- AlAsO4 [I4_1md]: r2SCAN ρ_calc 5.12 g cm⁻³, formation energy with respect to competing phases 22 meV atom⁻¹, cohesive energy 5.12 eV atom⁻¹; vs lab value: AlAsO4 (trigonal, P3121): density 3.36 g/cm³ (293 K, X-ray density)
- Li2PbO3 [C2/m]: PBE ρ_calc 6.60 g cm⁻³, formation energy with respect to competing phases -12 meV atom⁻¹, cohesive energy 4.00 eV atom⁻¹
- BaSr2Ag3P3 [P6_3/mcm]: HSE06 calculated minimum direct energy gap 0.96 eV
- B2SeS [P2/m]: r2SCAN+rVV10 atomic volume 15 A^3/atom
- Gd2OsIn8 [P4/mmm]: r2SCAN ρ_calc 9.04 g cm⁻³, formation energy with respect to competing phases 26 meV atom⁻¹, cohesive energy 3.59 eV atom⁻¹, D(E_F) 0.36 per eV per atom
- CrSi2 [P6422]: PBE ρ_calc 5.04 g cm⁻³, formation energy with respect to competing phases 13 meV atom⁻¹, cohesive energy 4.77 eV atom⁻¹; vs lab value: density 4.93 g/cm³ (298 K, experimental, not X-ray)
- Ba2AuC2 [C2/m]: PBE ρ_calc 5.76 g cm⁻³, formation energy with respect to competing phases 166 meV atom⁻¹, cohesive energy 4.70 eV atom⁻¹, D(E_F) 0.73 per eV per atom
- NiReF6 [Fm-3m]: r2SCAN+U maximum local magnetic moment 1.78 Bohr magnetons, saturation magnetization 0.47 T, energy gain of the FM state over the most stable alternative spin configuration 12 meV per magnetic atom
- Sm2FeMoO6 [P21/c]: HSE06 (remark: 4f levels left out) calculated minimum direct energy gap 1.36 eV
- Ba4CdS5 [I4/m]: r2SCAN ρ_calc 4.47 g cm⁻³, formation energy with respect to competing phases 115 meV atom⁻¹, cohesive energy 4.40 eV atom⁻¹
- NbTcCl6 [C2]: r2SCAN+rVV10 atomic volume 22 A^3/atom
- γ-Cd(OH)2: r2SCAN+D3 net magnetization 0.0 μ_B/atom
- PdGeO3 [Pmma]: r2SCAN+rVV10 enthalpy of formation -1.2 eV atom⁻¹
- CNCl [P-3m1]: r2SCAN+D4 atomic volume 27 A^3/atom; vs lab value: CNCl (Pmmn): volume 21.63 Å³/atom (diffraction)
- WReP [Pnma]: r2SCAN net magnetization 0.0 μ_B/atom
- Sc8Ru4Rh3 [Pm-3m]: r2SCAN enthalpy of formation -0.8 eV atom⁻¹
- Cs2KCrBr6 [P2_1/c]: PBE ρ_calc 3.72 g cm⁻³, formation energy with respect to competing phases 24 meV atom⁻¹, cohesive energy 2.88 eV atom⁻¹
- TlCu3Br4 [I-42m]: r2SCAN+rVV10 ρ_calc 5.96 g cm⁻³, cohesive energy 2.98 eV atom⁻¹
- NiFe2O2F4 [Cm]: a learned potential, which relaxed it where DFT didn't V (MLIP-relaxed) 10.74 A^3/atom, ΔE_f (MLIP-only relaxation) -2.090 eV atom⁻¹, energy above hull after MLIP-only relaxation 96 meV atom⁻¹
- CsRb2LuTa2O8 [P-3m1]: r2SCAN atomic volume 19 A^3/atom
- Fr2CsTe2 [R-3m]: the RPA on the volume (on PBEsol's orbitals) RPA equilibrium volume 52.79 A^3/atom
- TlLaTe2 [P6_3/mmc]: HSE06 calculated minimum direct energy gap 2.47 eV
- Cs2AgBiI6 [P-3m1], gap: HSE06: the Bethe-Salpeter equation (on r2SCAN's bands) S_1 exciton binding energy (BSE) 0.329 eV, first bright exciton energy above S_1 0.000 meV, first bright exciton's total oscillator strength 0.54 per nm³, lowest bright exciton oscillator strength for optimally polarised light 0.8 per nm³, singlet–triplet exchange splitting of the lowest exciton 84.9 meV
- SrMg(CO3)2 [R-3]: HSE06 calculated band gap 7.1 eV
- KCoO2 [I-42d], double counting: following, kelvin: 600: PBEsol+DMFT at 600 K magnetic-ion character at the poorer band edge in DMFT, set to 0 if gapless or if a wide band determines the gap 84 %
- NaLiCuSb [F-43m]: r2SCAN ρ_calc 5.06 g cm⁻³, formation energy with respect to competing phases 104 meV atom⁻¹, cohesive energy 2.63 eV atom⁻¹
- ScHf2NbCu2 [P4/mmm]: r2SCAN net magnetization 0.0 μ_B/atom
- SrSiO3 [P2_1]: PBE net magnetization 0.0 μ_B/atom
- Ba2ScWO6 [R-3m]: a test of r2SCAN+U's magnetic order (no splitting calculated) average altermagnetic splitting ⟨ΔE⟩ from HSE06 0.000 eV
- LiV2F5 [Imm2]: r2SCAN+U calculated minimum direct energy gap 2.97 eV
- Ti2FeNi [Fm-3m]: r2SCAN net magnetization 0.3 μ_B/atom
- Rh2Tl3 [I4/mcm]: r2SCAN bulk modulus B_0 92 GPa